* Mg4Ge3Se5Te2 (R3m, no. 160): SCAN theoretical band gap 0.7 eV
* Al5Cu2AgNi2 (C2/m, no. 12): SevenNet-0 (machine-learned potential) bulk elastic modulus 103 GPa
* MgBi2O4 (C2/m), at 4.5 GPa: DFT-HSE06 V/N 14 Å³ per atom
* Cr2Ba3O8 (R-3m, no. 166): AM05 theoretical band gap 0.0 eV
* MgCd3Zn2Se6 (P3m1): DSH theoretical direct gap Eg,dir 2.260 eV
* CuPS3 (P42/mnm): DFT-PBEsol (remark: doubtful: the result may have an error that comes from the set-up or the analysis) electron band mass 1.83 m_0
* Ag3Pt (P6_3/mmc, no. 194), started as P63/mmc: DFT-r2SCAN V/N 18 Å³ per atom
* scheelite-type CaMoO4 (I41/a), +1.6% biaxial strain in the (100) plane: DFT-HSE06 V/N 13 Å³ per atom; vs expt.: unstrained CaMoO4 (I41/a): volume 12.99 Å³/atom (298 K, diffraction)
* TiVCr2N4 (Pmm2), at 1.5 GPa: DFT-PBEsol (remark: doubtful) cell length a 2.948 Å, cell length b 4.101 Å, c 5.703 Å, D_calc 6.235 g/cm^3, mean nearest-neighbour distance 2.028 Å, shortest bond length from Cr to its first coordination sphere 2.007 Å
* WSi2 (Pnma, no. 62), -0.8% biaxial strain in the (001) plane: DFT-HSE06 density of states N(E) averaged over approximately EF ± 0.4 eV 0.069 states/eV per atom, strain energy 2.758 meV/atom, mean in-plane normal stress in the tension-positive convention -3.975 GPa
* TaRu3O8 (C2/m), at 5 GPa: DFT-PBEsol cell length a 9.134 Å, cell length b 6.044 Å, c 4.583 Å, D_calc 8.037 g/cm^3, mean nearest-neighbour distance 1.948 Å, mean Ta-site bond distance (CN = 6) 1.979 Å
* K3TeO3F3 (R3, no. 146), +3% biaxial strain in the (0001) plane: SevenNet-l3i5+D3(BJ) (machine-learned potential) V/N 18 Å³ per atom
* C10H24P2O4 (C2/m, no. 12), -2% uniaxial strain along [001]: r2SCAN+D3(BJ) V/N 9 Å³ per atom
* ZrTa2Se4Te2 (P3m1): SevenNet-l3i5 (machine-learned potential) (remark: doubtful: it includes the strain energy of another functional's geometry) formation energy from the elements -0.8 eV/atom
* AlPt2CaSi (P4/nmm, no. 129): AM05 formation energy from the elements -1.0 eV/atom
* Cu6Ba3SiGe2 (C2/c, no. 15): DFT-r2SCAN density of states N(E) averaged over approximately EF ± 0.4 eV 0.403 states/eV per atom, total energy with respect to the C2/m configuration with 67% unlike-atom pairs -0.019 meV/atom